{"compound": "BaPbTi2O6", "space_group": "P4/mmm", "method": "GGA-PBEsol", "lattice parameter a [Å]": 3.952, "lattice parameter c [Å]": 7.890, "D_calc [g/cc]": 7.228, "average nearest-neighbor distance ⟨dNN⟩ [Å]": 2.130, "shortest Ti nearest-neighbour distance [Å]": 1.945, "largest Ti–ligand distance in the first coordination shell [Å]": 2.000}
{"compound": "tetragonal YRh2Si2", "space_group": "I4/mmm, No. 139", "system": "at 4 GPa", "method": "GGA-PBEsol", "lowest q = 0 optical phonon frequency ν_opt (minus sign if imaginary) [cm^-1]": 145.7}
{"compound": "NiFe", "space_group": "C2/c", "method": "GGA-PBEsol", "ΔHf [eV per atom]": 0.00}
{"compound": "trigonal Sn2Pt2S7Se", "space_group": "P3m1, No. 156", "system": "-2.25% biaxial strain in the (0001) plane, other dimensions held", "method": "PET-OMAD-S+D3(BJ) (machine-learned potential)", "remark": "doubtful: it relaxed to a cell whose proportions differ from the given one's by over 8%", "strain energy Es [meV atom⁻¹]": 14.15, "average in-plane stress (σxx + σyy)/2 (tensile > 0) [GPa]": -5.676}
{"compound": "Mg4CdNiO6", "space_group": "P2/m", "method": "DFT-LDA", "volume per atom [Å³/atom]": 9.6}
{"compound": "Pb2HfSnO6", "space_group": "P4/mmm", "method": "SevenNet-l3i5 (machine-learned potential)", "lowest q = 0 optical phonon frequency ν_opt (minus sign if imaginary) [cm^-1]": -101.4}
{"compound": "monoclinic SnSi3O8", "space_group": "C2, No. 5", "system": "at 5 GPa", "method": "GGA-PBE", "calculated smallest valence-to-conduction band gap at the same k-point [eV]": 3.317}
{"compound": "rhombohedral LuNbC2", "space_group": "R-3m, No. 166", "system": "on the lattice of ScNbC2", "method": "LDA (VWN)", "density of states at the Fermi level [states/eV per atom]": 0.155, "⟨vF⟩ [10⁵ m/s]": 5.511}
{"compound": "rhombohedral In3Ga2P5", "space_group": "R3m, No. 160", "system": "-1.5% biaxial strain in the (0001) plane", "method": "DFT-LDA", "electron effective mass [m₀]": 0.07}
{"compound": "orthorhombic SrCaC2O6", "space_group": "Pmc2_1, No. 26", "system": "+1.5% biaxial strain in the (001) plane", "method": "GGA-PBE", "volume per atom [Å³/atom]": 13.0, "experiment": "unstrained SrCaC2O6 (Pmc21): volume 12.24 Å³/atom (diffraction)"}
{"compound": "monoclinic ScGaN2", "space_group": "C2/m, No. 12", "method": "PET-OMat-S (machine-learned potential)", "ΔHf [eV per atom]": -0.96}
{"compound": "orthorhombic RbKAl2F8", "space_group": "Cmmm, No. 65", "method": "GGA-PBEsol", "remark": "doubtful", "hole effective mass (harmonic mean over directions) [m₀]": 3.342}
{"compound": "orthorhombic Ba2InBi", "space_group": "Amm2, No. 38", "method": "GGA-PBE", "density of electronic states g(E) within roughly 0.2 eV on either side of the Fermi level [states/eV per atom]": 0.641, "⟨vF⟩ [10⁵ m/s]": 3.075}
{"compound": "orthorhombic Ni3Cu3Sn2", "space_group": "Amm2, No. 38", "system": "-2.4% biaxial strain in the (100) plane", "method": "GGA-PBE", "density of electronic states g(E) within roughly 0.2 eV on either side of the Fermi level [states/eV per atom]": 0.537, "strain energy Es [meV atom⁻¹]": 11.40, "average in-plane stress (σxx + σyy)/2 (tensile > 0) [GPa]": -5.694}
{"compound": "orthorhombic SrLuCuS3", "space_group": "Cmcm, No. 63", "system": "+3% biaxial strain in the (001) plane, other dimensions held", "method": "GGA-PBE", "strain energy Es [meV atom⁻¹]": 15.77, "average in-plane stress (σxx + σyy)/2 (tensile > 0) [GPa]": 3.856}
{"compound": "TaMoS3Se", "space_group": "P3m1", "system": "-1% biaxial strain in the (0001) plane", "method": "PBE+D3(BJ)", "density of electronic states g(E) within roughly 0.2 eV on either side of the Fermi level [states/eV per atom]": 0.437, "strain energy Es [meV atom⁻¹]": 3.234, "average in-plane stress (σxx + σyy)/2 (tensile > 0) [GPa]": -2.635}